When CdHgSTe (space group P3m1) (-1% biaxial strain in the (0001) plane) is calculated with PET-OMat-S (machine-learned potential), the lowest optical phonon at the zone centre (negative if imaginary) is 24.69 cm⁻¹.
Experiment gives LaOF (P4/nmm) a volume of 16.32 Å³/atom (diffraction). We ran PET-MAD-S 1.6+D3(BJ) (machine-learned potential) on tetragonal lanthanum oxide fluoride and found that its volume is 15 Å³ per atom.
We ran r2SCAN on tetragonal Ba₂TiNbO₆ (space group P4/mmm, no. 123) ((001) biaxial strain, ε = -1%) and found that its theoretical band gap is 0.0 eV.
When trigonal Pb₂MgS₂Se (space group P3̄m1, no. 164) is calculated with PBE0, the theoretical band gap is 1.4 eV.
We ran PBE on trigonal PbV₅Ge₆ (space group P3m1, no. 156) (remark: doubtful: the cell's symmetry or starting geometry may have kept it from a lower structure) and found that its volume is 22 Å³ per atom.
When orthorhombic GaAlP₂N₄ (space group Pmm2, no. 25) (in the unit cell of GaAlB₂N₄) is calculated with PBEsol+D3(BJ), the theoretical band gap is 0.0 eV.
We ran PBEsol on spinel zinc indate (space group Fd3̄m, no. 227) (remark: doubtful) and found that its mean electronic relative permittivity is 4.778 and its long-wavelength refractive index (mean over directions) is 2.186.
We ran PBE on rhombohedral PbSi₃CGe₃ (space group R3m, no. 160) (pressure: 6 GPa) and found that its volume is 19 Å³ per atom.
We ran PBE on InH2F (space group P4/mmm) and found that its lowest optical phonon at the zone centre (negative if imaginary) is 70.37 cm⁻¹.
We ran SCAN on anatase titanium(IV) oxide (space group I4₁/amd, no. 141) (+2% uniaxial strain parallel to [110]) and found that its energy relative to the unstrained cell is 2.406 meV/atom and its uniaxial stress, positive in tension is 3.735 GPa.
When trigonal InGaN₂ (space group P3m1, no. 156) ((0001) biaxial strain, ε = -2%) is calculated with PBEsol, the lattice constant a is 3.287 Å, the lattice constant c is 5.566 Å, the density is 6.778 g/cm³, the mean distance to the nearest neighbour is 1.978 Å, the shortest distance from Ga to its first shell of neighbours is 1.915 Å and the longest distance from Ga to its first shell of neighbours is 1.995 Å.
We ran LDA on tetragonal TiSi₂C₃ (space group I4̄m2, no. 119) and found that its hole mass (harmonic mean over directions) is 0.718 m_e, its shear modulus (Hill average) is 83.72 GPa, its Young's modulus (Hill average) is 221.6 GPa, its elastic constant C11 is 422.1 GPa and its elastic constant C12 is 54.55 GPa.
When tetragonal Pb₄SnSe₅ (space group I4/mmm, no. 139) ((001) biaxial strain, ε = -2%) is calculated with RPBE, the volume is 30 Å³ per atom.
We ran MACE-MPA-0 (machine-learned potential) on Zn3WN4 (space group Pmc21) and found that its transverse speed of sound in a polycrystal is 2.342 km/s and its elastic Debye temperature is 333.3 K.
When orthorhombic SnGe₉ (space group Imm2, no. 44) is calculated with r2SCAN, the energy of formation is 0.0 eV per atom.
When Co (Fm-3m) is measured, the Young's modulus is 199.7 GPa (β (fcc), 298 K) and the C11 is 225 GPa (298 K). When Co (hcp, P63/mmc) is measured, the shear modulus is 75.8 GPa. When cubic cobalt metal (space group Fm3̄m, no. 225) is calculated with LDA, the density of states within about 0.2 eV of the Fermi level is 1.101 states/eV per atom, the mean Fermi velocity is 3.915 10⁵ m/s, the spin polarisation near the Fermi level is -73.52 %, the shear modulus (Hill average) is 122.3 GPa, the Young's modulus (Hill average) is 317.1 GPa and the elastic constant C11 is 358.8 GPa.
When rhombohedral zinc tin trioxide (space group R32, no. 155) (pressure: 5 GPa) is calculated with PBEsol, the change in volume is -2.728 %.
When rhombohedral Ag₄STe (space group R3̄m, no. 166) is calculated with PBE, the volume is 23 Å³ per atom.
When trigonal Al₄TeSeS₂ (space group P3m1, no. 156) is calculated with PET-OMat-S+D3(BJ) (machine-learned potential) (remark: without LO-TO splitting), the top optical phonon is 464 cm⁻¹.
We ran PBE+SOC on CsCl-type rhodium aluminide and found that its theoretical band gap is 0.0 eV.
When monoclinic CoPd₃GeSi₃ (space group Pm, no. 6) is calculated with LDA, the energy of formation is -0.6 eV per atom.
When 4H-germanium (space group P6₃/mmc, no. 194) ((0001) biaxial strain, ε = +1%) is calculated with PBEsol, the strain normal to the (0001) plane is -0.474 %.
We ran SevenNet-0 (machine-learned potential) on TiNbO4 (space group I41/a) and found that its lowest optical phonon at the zone centre (negative if imaginary) is 75.39 cm⁻¹.
We ran PET-OMAD-S (machine-learned potential) on monoclinic Ga₄P₂AsSb (space group Cm, no. 8) and found that its volume is 23 Å³ per atom.
We ran GFN1-xTB (tight binding) on monoclinic In₂Ga₃AlN₆ (space group Cm, no. 8) and found that its elastic Debye temperature is 382.6 K.
When rhombohedral HfZnO₃ (space group R32, no. 155) (+0.75% uniaxial strain parallel to [0001]) is calculated with SevenNet-l3i5 (machine-learned potential), the energy relative to the unstrained cell is 0.325 meV/atom and the uniaxial stress, positive in tension is 1.159 GPa.
We ran rev-vdW-DF2 on trigonal SbBAs₂ (space group P3̄m1, no. 164) and found that its volume is 20 Å³ per atom.
We ran PBE on trigonal InGa₅P₃As₃ (space group P3m1, no. 156) and found that its bulk modulus is 65 GPa.
When Ba2TiZrO6 (alloy, Pm-3m) at ambient pressure is measured, the band gap is 3.3 eV (diffuse reflectance). When tetragonal Ba₂TiZrO₆ (space group P4/mmm, no. 123) (pressure: 3 GPa) is calculated with PBEsol, the theoretical band gap is 1.9 eV.
When monoclinic YIn₂Al₂N₅ (space group Cm, no. 8) is calculated with PBE, the mean electron mass is 0.22 electron masses.
When trigonal PtHf₄C₄Sn (space group P3m1, no. 156) is calculated with PET-OMat-S (machine-learned potential), the shear modulus (Hill average) is 29.30 GPa, the Young's modulus (Hill average) is 81.58 GPa, the elastic constant C11 is 166.7 GPa, the elastic constant C12 is 94.93 GPa, the elastic constant C13 is 106.3 GPa and the elastic constant C33 is 194.4 GPa.
Experimentally, unstrained NaFeO2 (β, Pna21) has an ordered moment of 4.2 μB (for Fe, 290 K). We ran LAK on NaFeO2 (space group C2/m) (+1.5% biaxial strain in the (001) plane) and found that its largest spin moment on one atom is 4.128 μB.